Simulation summary

* FO6P2Y in I-42d: r²SCAN E_form -3.0 eV per atom
* Ca7Ga4Zn4 in Imm2: r2SCAN+rVV10 density 3.69 g cm⁻³, E_hull (compound itself excluded from the hull) 21 meV atom⁻¹, cohesive energy 2.69 eV per atom, total DOS at the Fermi energy 0.52 per eV per atom
* Ho3BiO3 in C2/m: r²SCAN E_form -3.1 eV per atom
* BrCl3La4O4 in P4mm: r²SCAN highest zone-centre vibrational wavenumber excluding the longitudinal-optical (LO) shift 534 cm⁻¹, dominant Raman peak position (120–400 cm⁻¹ window) 316 cm⁻¹, Raman scattering efficiency of the strongest peak in the 120–400 cm⁻¹ range 82.2 10⁻⁹ per cm and steradian, differential Raman cross-section per unit volume summed over all non-LO lines between 120 and 400 cm⁻¹ 253.9 10⁻⁹ per cm and steradian, integrated intensity of the strongest Raman peak between 120 and 400 cm⁻¹ relative to the whole spectrum 19 %
* BrClSn in Pnma: rev-vdW-DF2 magnetization M 0.0 μB/atom
* GeOsS in Pmn21: PBEsol (remark: without LO-TO splitting) top zone-centre optical mode 455 cm⁻¹
* cubic F2Hg: r²SCAN cell volume per atom 14 Å³ per atom; vs experiment: volume 14.17 Å³/atom (diffraction)
* BeMgSi in P63/mmc, element: Mg: a learned potential, harmonic, on a structure that the potential relaxed and DFT didn't MLIP-predicted lowest ω_opt(Γ) (< 0 if imaginary) 142 cm⁻¹, MLIP highest zone-center phonon frequency without the non-analytical correction 594 cm⁻¹, minimum phonon frequency over cell-doubling q-points with a machine-learned interatomic potential (negative values denote imaginary frequencies) 78 cm⁻¹, imaginary soft-mode frequency from an ML potential (most negative value, 0 if none) 0 cm⁻¹, highest phonon frequency from a machine-learned interatomic potential 611 cm⁻¹, mean phonon frequency ⟨ω⟩ (MLIP) 297 cm⁻¹